Calculated properties

Crystal	System	Method	Volume per atom [A^3/atom]	observed
δ-gallium monoselenide	(0001) plane strained biaxially by +2.4%	r2SCAN+D3(BJ)-ATM	25.6	unstrained GaSe (P63mc): volume 24.41 Å³/atom (diffraction)